formula & space group & system & functional & volume [Å³/atom] & observed \\
\hline
Sn3Ge2Si & P3m1 & -1.5% biaxial strain in the (0001) plane & GGA-PBEsol & 27.5 & - \\
Sc$_2$BiSbSe$_6$ & Cm, monoclinic & - & rVV10 & 26.8 & - \\
Sc$_3$Ga$_2$Al$_3$P$_8$ & Cmm2, orthorhombic & +0.8% biaxial strain in the (001) plane & PET-MAD-S 1.6 (machine-learned potential) & 22.7 & - \\
W3CrB4 & Imm2 & -0.75% uniaxial strain along [100] & GGA-PBEsol & 9.8 & - \\
TiVN$_2$ & R$\bar{3}$m, rhombohedral & - & r²SCAN & 9.1 & - \\
CuAl2-type dimolybdenum boride & - & - & GGA-PBEsol & 11.9 & volume = 12.15 Å³/atom (diffraction) \\
Li$_4$Co$_7$O$_{16}$ & P2$_1$, monoclinic & - & GGA-PBEsol & 9.4 & - \\
CoBi2O6 & P-31m & - & r²SCAN & 12.6 & - \\